DFT results

crystal & symmetry & case & functional & remark & result & experiment \\
\hline
Mg5ZnO6 & P2/m & neutral Mg vacancy (site 2 of 3), 24-atom cell & GGA-PBE & - & mean outward shift of the defect site's first shell of neighbours 0.111 Å; largest shift of a host atom 0.122 Å & - \\
TaNbN2 & P-6m2 & - & PET-OMat-S (machine-learned potential) & - & elastic constant C44 183.8 GPa & - \\
MoSiC2 & No. 115 & Al on the Mo site (Al_{Mo}), 1 out of 8 & GGA-PBEsol & - & density of states within about 0.4 eV of the Fermi level 0.590 states/eV per atom & - \\
AuAlSe2 & No. 31 & 2D slab, layer count 4 & HSE06@PBE & - & electron affinity 4.10 eV & - \\
Sc2Ga3AlN6 & No. 8 & - & AM05 & - & mean electron mass 0.24 m_e & - \\
AlB2-type TiB2 & P6/mmm & neutral B vacancy, 24-atom cell, Ti-rich & GGA-PBE & - & defect formation energy 1.96 eV & - \\
barium tetrafluorostannate (BaSnF4) & No. 129 & 2D slab, layer count 2 & optB86b-vdW & - & ionization energy 5.74 eV & - \\
B11 ZrAg & - & (001) slab, slab thickness = 19.6 Å & LDA & doubtful: it includes the strain energy of another functional's geometry & surface energy 2.58 J/m2 & - \\
Pb2SSe & R-3m & (11-20) surface, 4.3 Å film & r²SCAN & - & mean distance to the nearest neighbour 2.742 Å; distance between the film's outermost nuclei 2.041 Å; shortest distance between two atoms 2.710 Å & - \\
Cd2SSe & No. 160 & (11-20) slab, slab thickness = 6.3 Å & GGA-PBE & doubtful: it includes the strain energy of another functional's geometry & surface energy 0.40 J/m2 & - \\
TaMoS2Se2 & No. 187 & neutral Se-on-Mo antisite (Se_{Mo}), 24-atom simulation cell, with respect to the elemental phases & PET-MAD-S 1.6 (machine-learned potential) & doubtful: it includes the strain energy of another functional's geometry & defect formation energy 5.45 eV & - \\
CsTlClI & No. 99 & (110) slab, slab thickness = 13.7 Å & HSE06@PBE & - & calculated smallest direct gap 3.560 eV & - \\
Ni3InBi & P-6m2 & Cd substituting for In, 1 in 6 & TPSS & doubtful: it includes the strain energy of another functional's geometry & substitution energy 0.64 eV & - \\
In5GaPAs5 & No. 156 & - & AM05 & - & calculated gap between filled and empty levels 0.000 eV & - \\
Cu3Sn & No. 59 & (100) slab, slab thickness = 4.3 Å & GGA-PBE & - & mean distance to the nearest neighbour 2.613 Å; distance between the film's outermost nuclei 2.704 Å; shortest distance between two atoms 2.546 Å & - \\
GaAlNP & No. 160 & - & r²SCAN & - & density of states within about 0.4 eV of the Fermi level 0.108 states/eV per atom & - \\
WMoSe4 & Pmmn & sheet, 2 layers & HSE06@PBE & - & electron affinity 3.47 eV & - \\
cobalt metastannate (CoSnO3) & No. 148 & - & revTPSS & - & largest spin moment on one atom 2.612 μB & - \\
α-titanium & No. 194 & (0001) slab, slab thickness = 20.9 Å & GGA-PBEsol & - & surface energy 2.16 J/m2 & Ti (P63/mmc): mean surface energy = 1.7 J/m² \\
W4S3O5 & - & 2D slab & LDA & doubtful & ionization energy 5.49 eV & - \\
HfVO4 & Cmmm & (010) surface, 13.2 Å film & r2SCAN+D3(BJ) & - & net moment 0.17 μB/atom & - \\
Ga2TeSe & No. 164 & 2D slab, 1 layer thick & r2SCAN+D4 & - & calculated smallest direct gap 1.671 eV & GaTe0.5Se0.5 (alloy, monoclinic, C2/m): band gap = 1.8 eV (nanostructure, photoluminescence) \\
yttrium scandate (YScO3) & No. 155 & - & r²SCAN & - & calculated widest gap near the Fermi level 4.939 eV; calculated gap between filled and empty levels 4.939 eV & YScO3 (amorphous): band gap = 6.0 eV (film) \\
SnGeSe2 & No. 26 & 2D slab, layer count 2 & LDA & doubtful & electron affinity 4.29 eV & - \\